First-principles data

Experiment gives CuSO4·5H2O (P-1) a volume of 8.54 Å³/atom (100 K, diffraction).
Task: estimate the HSE06 result for CuSO4·5H2O [P-1].
Answer: average volume per atom 8.9 Å^3/atom

When FeBO3 (R-3c) is measured, a = 4.626, c = 14.493 Å (rhombohedral calcite structure, single crystal).
Q: What does HSEsol give for calcite-type iron(III) borate [R-3c, No. 167]?
A: The lattice parameter a is 4.591 Å and the unit cell dimension c is 14.350 Å.

As measured, PbF2 (Fm-3m) has a formation enthalpy of -675.99 kJ/mol (β, 298.15 K).
Q: What does r2SCAN+D4 give for β-lead difluoride?
A: The ΔH_f is -2.58 eV atom⁻¹.

As measured, Cs2AgBiBr6 (Fm-3m) has a band gap of 2.19 eV (double perovskite, earlier high-pressure experiment).
Q: What does LAK give for Cs2AgBiBr6 (caesium silver bismuth bromide) [Fm-3m, No. 225] (r2SCAN+rVV10 optimized structure)?
A: The computed E_g is 1.93 eV.

Experimentally, VN (Fm-3m) has a Debye temperature of 420 K (B1, calorimetric, computed per mole of metal atoms only, low-temperature specific heat).
Q: What does rVV10 give for rock-salt vanadium(III) nitride?
A: The longitudinal sound velocity is 8.79 km/s, the shear wave velocity is 4.85 km/s and the Debye temperature is 771 K.

When GaNb4S8 (F-43m) is measured, a = 9.987 Å (50 K, diffraction).
Task: estimate the rVV10 result for lacunar spinel GaNb4S8.
Answer: lattice parameter a 10.114 Å

Experimentally, LaOs4Sb12 (Im-3) has a = 9.303 Å (filled skutterudite).
Q: What does r2SCAN+D4 give for skutterudite LaOs4Sb12?
A: The lattice parameter a is 9.335 Å.

As measured, Fe3C (Pnma) has a saturation moment per atom of 1.2 μB (cementite, 291 K, average per Fe atom at 18 C).
Q: What does HSE06 give for cementite (triiron carbide) [Pnma, No. 62]?
A: The net magnetization is 2.10 μB/atom.

Task: estimate the rVV10 result for gamma-Ag2WO4 [Fd-3m].
Answer: average volume per atom 15.0 Å^3/atom

Task: estimate the BEEF-vdW result for rutile-type iridium(IV) oxide.
Answer: net magnetization 0.00 μB/atom

In experiments on H2 Mg7 O16 Si4 (Pmma), the volume is 9.28 Å³/atom (diffraction).
Q: What does PBEsol give for H2 Mg7 O16 Si4 [C2, No. 5]?
A: The average volume per atom is 9.3 Å^3/atom.

As measured, Si (Fd-3m) has a shear modulus of 66.7 GPa (298 K, Voigt-Reuss-Hill average), a Young's modulus of 169 GPa (diamond, 298 K, in the (111) plane), a Poisson's ratio of 0.22 (polycrystal, polysilicon), a C11 of 167.4 GPa (single crystal, 298 K), a C12 of 63.9 GPa (diamond cubic, single crystal, 300 K, picosecond acoustics phonon imaging) and a C13 of 63.9 GPa (single crystal, literature standard; sample axes, axes 1 and 2 not cube axes).
Task: estimate the SCAN result for Si (elemental silicon).
Answer: G_iso 70.7 GPa, isotropic Young's modulus 172 GPa, aggregate Poisson's ratio 0.214, c11 172 GPa, c12 64.0 GPa and c13 64.0 GPa